AuAgCu (space group Imm2)
functional: LDA
E$_{f}$: 0.00 eV atom⁻¹

rhombohedral bismuth iron oxide (space group R3c), under uniaxial strain of -1.5% in the [0001] direction
functional: HSE06
computed band-gap energy: 3.45 eV

Cd$_{2}$Zn$_{4}$S$_{2}$TeSe$_{3}$ (space group C2)
functional: r2SCAN
maximum zone-centre phonon frequency ω$_{max}$ of the modelled cell: 288.2 cm⁻¹

ZrNi$_{4}$Ag (space group F-43m), ε$_{biax}$ = +2.4% in the (001) plane
functional: PBEsol
e-ph resistivity at room temperature (I ∥ ab): 14.88 μΩ·cm
c-axis electron-phonon resistivity at room temperature: 13.64 μΩ·cm
electron-phonon interaction constant lambda: 0.144
mean free path of electrons at room temperature: 9.034 nm

MgZnO$_{2}$ (space group I4$_{1}$/amd)
functional: HSE06
computed band-gap energy: 3.70 eV
experiment: Mg0.5Zn0.5O (alloy): band gap = 4.5 eV (film)

Ge3PbC4 (space group Pm)
functional: HSE06
E$_{f}$: 1.00 eV atom⁻¹

HfPt$_{3}$B (space group Pm-3m)
functional: r2SCAN
cell volume per atom: 15.3 A^3/atom

RbNaIn$_{2}$Br$_{4}$ (space group P2/m)
functional: EV93
remark: doubtful
harmonic mean of the directional hole effective masses: 1.525 m_0

In$_{5}$P$_{4}$As (space group Imm2)
functional: PBEsol
remark: without LO-TO splitting
highest optical phonon frequency at Γ: 330 cm⁻¹

BaIn2Ga2 (space group I4/mmm), +3.6% biaxial strain in the (110) plane
functional: r2SCAN+D3(BJ)
density of states within about 0.2 eV of the Fermi energy: 0.265 states/eV per atom

BaZnAsF (space group P4/nmm)
functional: GW (G₀W₀@PBE)
computed E$_{g}$^dir: 0.901 eV

CaLa2Hg3 (space group P4/mmm)
functional: PBEsol
density of states within about 0.2 eV of the Fermi energy: 0.985 states/eV per atom

Al$_{2}$BP$_{3}$ (space group I-4m2), +4.5% shear deformation between [001] and [110]
functional: r2SCANh
computed E$_{g}$^dir: 1.839 eV

1T-hafnium(IV) selenide
functional: CAM-B3LYP
computed band-gap energy: 3.72 eV
experiment: band gap = 1.13 eV (CdI2 type, indirect, optical absorption)

Sb$_{2}$GeS (space group I-42d)
functional: PET-MAD-S 1.6 (machine-learned potential)
E$_{f}$: 0.33 eV atom⁻¹

SrCaAg$_{2}$ (space group Amm2)
functional: HSE06
remark: doubtful: it includes the strain energy of another functional's geometry
E$_{f}$: -0.27 eV atom⁻¹

GaAl$_{3}$P$_{3}$N (space group Amm2)
functional: GFN1-xTB (tight binding)
shear modulus (VRH average): 35.47 GPa
Hill Young's modulus E$_{H}$: 91.48 GPa
Voigt-Reuss-Hill Poisson ratio ν$_{VRH}$: 0.289
H$_{V}$ (empirical estimate): 5.357 GPa
v$_{L}$ (polycrystal): 6.612 km s⁻¹
transverse sound velocity v$_{t}$ of the polycrystalline aggregate: 3.599 km s⁻¹

MgNbRuNi (space group F-43m)
functional: LAK
E$_{f}$: -0.22 eV atom⁻¹

In2AlAs2Sb (space group Cm)
functional: PBEsol
cell volume per atom: 28.2 A^3/atom

γ-dinickel orthosilicate, (111) plane strained biaxially by +3%, remaining dimensions unchanged
functional: PET-OMat-S (machine-learned potential)
total energy per atom referenced to zero strain: 23.28 meV/atom
average in-plane stress (tensile positive): 12.07 GPa

Sc$_{6}$Bi$_{2}$SbS$_{3}$ (space group C2/m), under uniaxial strain of -0.8% in the [010] direction
functional: optB88-vdW
computed band-gap energy: 0.00 eV

HfIrAgSn (space group I-4m2)
functional: PET-OMAD-S (machine-learned potential)
remark: doubtful: it relaxed to a cell whose proportions differ from the given one's by over 8%
shear modulus (VRH average): 23.91 GPa
Hill Young's modulus E$_{H}$: 68.40 GPa
elastic stiffness c11: 229.6 GPa
elastic stiffness c12: 100.0 GPa
elastic stiffness c13: 162.3 GPa
elastic stiffness c33: 168.2 GPa

delafossite PdCoO2 (space group R-3m), +0.8% biaxial strain in the (10-10) plane
functional: r2SCAN+SOC
cell volume per atom: 10.3 A^3/atom

NiWTe (space group P3m1)
functional: HSE06
remark: doubtful: it includes the strain energy of another functional's geometry
E$_{f}$: 0.74 eV atom⁻¹

high-pressure clinoenstatite (magnesium metasilicate) (space group C2/c), P = 2 GPa
functional: DD-PBE0
computed E$_{g}$^dir: 8.779 eV
experiment: MgSiO3 (enstatite, Pbca) at ambient pressure: band gap = 8.8 eV (300 K, normal-incidence specular reflectance)

BaIn$_{2}$ (space group Imma)
functional: r2SCAN
cell volume per atom: 32.6 A^3/atom

lithium niobate-type zinc metagermanate
functional: rigid-ion Morse (force field)
energy per atom referenced to the R-3 structure: -25.33 meV/atom

SnGeSi (space group P-3m1), +4.5% biaxial strain in the (0001) plane
functional: r2SCAN
cell volume per atom: 27.5 A^3/atom

TaZr$_{2}$Mn (space group Immm), at the lattice parameters of TaNb$_{2}$Mn
functional: PBEsol
min. optical phonon freq. at Γ (imag. as negative): 111.4 cm⁻¹

CuAu-ordered copper indium disulfide, ε$_{biax}$ = +3% in the (100) plane
functional: LDA
cell volume per atom: 20.9 A^3/atom
experiment: unstrained CuInS2 (I-42d): volume = 21.04 Å³/atom (diffraction)

YInGe$_{2}$O$_{7}$ (space group C2), ε$_{biax}$ = -1% in the (001) plane
functional: PBEsol
min. optical phonon freq. at Γ (imag. as negative): 63.02 cm⁻¹
ε$_{∞}$ (isotropic average): 3.760
orientationally averaged refractive index in the long-wavelength limit: 1.939

Ta2W2CN3 (space group Pmm2)
functional: OFR2
density of states within about 0.2 eV of the Fermi energy: 0.316 states/eV per atom